Computed values

| Compound | Space group | System | Functional | Remark | Calculated energy band gap [eV] | experimental value |
|---|---|---|---|---|---|---|
| GeS2 | No. 137 | - | HSE06 hybrid DFT | - | 2.26 | GeS2 (amorphous): optical gap 3.07 eV (298 K, Tauc gap) |
| AgCu3Cl4 | No. 121 | - | r2SCAN meta-GGA | - | 0.76 | - |
| Fe3Al2Si3 | No. 118 | - | HSE06 hybrid DFT | - | 0.80 | Fe3Al2Si3 (P-1): band gap 0.18 eV (polycrystal, Arrhenius plot of resistivity) |
| Si3As2H6 | No. 217 | - | DD-RSH-CAM with spin-orbit coupling | - | 5.10 | - |
| ordered Hf0.2Zr0.8N | No. 87 | - | r2SCAN meta-GGA | - | 0.00 | - |
| Na2La2Ag(BO3)3 | Ima2 | - | HSE06 hybrid DFT | - | 3.97 | - |
| NaPdSn | No. 62 | - | r2SCAN meta-GGA | - | 0.00 | - |
| ScInO3 | No. 161 | - | G0W0 with spin-orbit coupling | - | 4.80 | - |
| MgAgAs-type ErNiSb | - | - | HSE06 hybrid DFT | 4f levels left out | 0.42 | - |
| post-perovskite CaPtO3 | - | start: r²SCAN | GW (G0W0 from r2SCAN) | - | 3.04 | - |
| KLaTh2Te4 | No. 166 | - | DFT (PBEsol) | - | 0.00 | - |
| zinc-blende CdS | F-43m | - | r2SCAN+rVV10 | - | 1.51 | band gap 2.42 eV (sphalerite, 298 K) |
| CuAlSi2P4 | No. 82 | - | DD-RSH-CAM with spin-orbit coupling | - | 1.64 | - |
| ordered Cs1.5K1.5Ba2TaO6 | No. 12 | - | r2SCAN+rVV10 | - | 2.97 | - |
| Ca5V3O13 | No. 176 | - | r2SCANh | - | 3.13 | - |
| GdSnI8O23Cl | No. 1 | - | HSE06 hybrid DFT | - | 3.80 | - |